| Formula | Space group | Case | Theory | Remark | Result | measured |
|---|---|---|---|---|---|---|
| Fr2H4Zn | I4/mmm, #139 | - | DFT-HSE06 | - | computed band gap 2.11 eV | - |
| Al2CdSe6Zn2 | P1, #1 | - | r2SCAN+D4 | doubtful: it includes the strain energy of another functional's geometry | enthalpy of formation -0.88 eV/atom | - |
| orthorhombic copper germanium selenide | Imm2, #44 | - | mBEEF | doubtful: it includes the strain energy of another functional's geometry | enthalpy of formation -0.23 eV/atom | formation enthalpy = -173.9 kJ/mol (298 K, EMF) |
| ordered Na2Se0.75S0.25 | Pm-3m, #221 | - | DFT-PBEsol | - | average high-frequency dielectric constant 3.868; mean phonon thermal conductivity κph at a temperature of 300 K 3.269 W/mK; isotopically pure lattice thermal conductivity κ_pure at room temperature, averaged over x, y and z 3.294 W/mK; zero-frequency electronic refractive index (directional average) 1.967; optical anisotropy Δn (ne − no) 0.000 | - |
| LaTiO | P4/nmm | - | DFT-PBEsol | - | enthalpy of formation -1.87 eV/atom | - |
| hcp aluminum | - | - | EAM (force field) | - | average volume per atom 16.8 Å³/atom | Al (Fm-3m): volume = 16.60 Å³/atom (diffraction) |
| BaCoIn3 | Pm-3m, #221 | - | SOGGA | - | longitudinal acoustic velocity (polycrystalline average) 3.973 km/s; aggregate shear-wave velocity VS 2.263 km/s; elastic-constant Debye temperature TD 257.9 K | - |
| CsI2 | C2/m, #12 | (100) plane strained biaxially by -1% | DFT-HSE06 | - | computed direct band gap 2.333 eV | - |
| BaFGaGe | P4/nmm, #129 | - | SevenNet-0 (machine-learned potential) | - | enthalpy of formation -1.70 eV/atom | - |
| AlGa6Sb7 | R3m, #160 | - | PET-MAD-S 1.6 (machine-learned potential) | - | average volume per atom 29.0 Å³/atom | - |
| CdInO4Sc | R3m, #160 | - | DFT-HSE06 | - | computed band gap 2.74 eV | - |
| Ba3ZnO4 | R-3c | - | DFT (LDA) | - | average volume per atom 17.5 Å³/atom | - |